* (10-110) AuCu4O10Sc5 surface [R-3m, no. 166]: HSE06, with the vacuum from r²SCAN HSE06 E_vac − E_VBM at the most stable surface 5.14 eV, depth of the HSE06 conduction band minimum below the vacuum level 1.98 eV
* Al4Hf3S12 [C2/m, no. 12]: r²SCAN+rVV10 density ρ 4.02 g cm⁻³, atomization energy per atom 5.12 eV/atom
* WFeP [Pnma]: r2SCAN meta-GGA (remark: the magnetic order is undecided) largest atomic magnetic moment 0.17 μ_B, saturation magnetic polarisation J_s 0.00 T, absolute DOS spin polarization at E_F 0.0 %, energetic preference for ferromagnetism over the lowest-lying alternative ordering -1 meV per magnetic atom
* Cl4CsKTl2 [I4mm, no. 107]: r²SCAN+rVV10 density ρ 5.11 g cm⁻³, energy relative to the most stable decomposition products 34 meV per atom, atomization energy per atom 3.19 eV/atom
* Ni2ZrSn [Fm-3m], compare: mixture: LDA against the same mixture ΔE_LDA vs. competing-phase mixture 57 meV per atom
* AlReSi [P4/nmm, no. 129], H_{i} defect: r2SCAN meta-GGA binding energy (BE) of one additional H atom -1.60 eV, volume occupied by a single inserted H atom 3.3 Å3, ΔM_tot of the cell on adding one H atom 0.00 μ_B
* Si-terminated 3C-SiC(111) surface fully covered with F, H and NH2 in a 1:1:1 ratio (ε = −3%): LDA energy change upon grafting -0.599 eV per site, ionization energy I 5.24 eV, electron affinity 4.16 eV
* Hg3Te2 [P-3m1, no. 164]: r2SCAN meta-GGA V/N 33.5 A^3/atom
* AsSe4Tl3 [I-43m, no. 217]: r2SCAN meta-GGA magnetic moment 0.00 μB/atom
* CaGeN2 [I-42d, no. 122]: HSE06 hybrid DFT calculated lowest direct bandgap 4.03 eV
* Lu2Se4Sn [Fd-3m, no. 227]: r²SCAN+rVV10 density ρ 6.34 g cm⁻³, atomization energy per atom 4.89 eV/atom
* BiNaO2 [C2/c, no. 15]: r²SCAN+rVV10 V/N 15.1 A^3/atom [expt.: volume 15.60 Å³/atom (diffraction)]
* BCGdNi [P4/nmm, no. 129]: r2SCAN meta-GGA density ρ 8.05 g cm⁻³, energy relative to the most stable decomposition products -18 meV per atom, atomization energy per atom 6.16 eV/atom, DOS at E_F 0.19 per eV per atom
* ZnO doped to 10^20 cm⁻³ with lithium, grown at 1300 °C in 10^−0.3 bar of hydrogen with the anion chemical potential a fraction 1 of the way from the anion-poor to the anion-rich limit, and subsequently annealed at 430 °C: r²SCAN (remark: hydrogen from H2 or its compound with the anion, whichever gives it the lower chemical potential) position of the Fermi level at 300 K 0.0654 eV, acceptor level measured from the valence-band edge 0.234 eV, log₁₀ solid solubility (cm⁻³) 21.21, supersaturation in energy terms -0.732 eV
* ClFZr [R-3m, no. 166]: HSE06+D3 magnetic moment 0.00 μB/atom
* F6HgZn2 [Pbcn, no. 60]: r²SCAN+rVV10 E_form -2.29 eV/atom
* Pa2Ni8P [Amm2]: r2SCAN meta-GGA V/N 13.5 A^3/atom
* BiGd5Pd2 [I4/mcm, no. 140]: the Hubbard-I limit (on PBEsol, with multiplets scaled to measurement) valence of the f ion in the Hubbard-I limit 3, Hubbard-I charge-transfer energy Δ_CT (filled bands → f shell) 4.1 eV
* NbS2Se [P21/m, no. 11]: optB86b-vdW density ρ 5.12 g cm⁻³, energy relative to the most stable decomposition products 30 meV per atom, DOS at E_F 0.32 per eV per atom
* InLuRh [Pnma, no. 62]: r2SCAN meta-GGA V/N 20.3 A^3/atom [expt.: volume 20.16 Å³/atom (diffraction)]
* Si: silicon with 3 B and 1 Ga added, and 3 Si removed, in charge state −1, structure 81f421: r2SCAN meta-GGA E_rel (start = 0) 0.06 eV
* (001) CdI2O4Pb4 surface [C2/m, no. 12]: r²SCAN+rVV10 E_vac − E_VBM 5.33 eV
* RbRh2As2 [I4/mmm], (001) surface: r²SCAN+rVV10 specific surface energy 0.49 J m-2
* H2P2Zn [C2, no. 5]: r2SCAN meta-GGA magnetic moment 0.00 μB/atom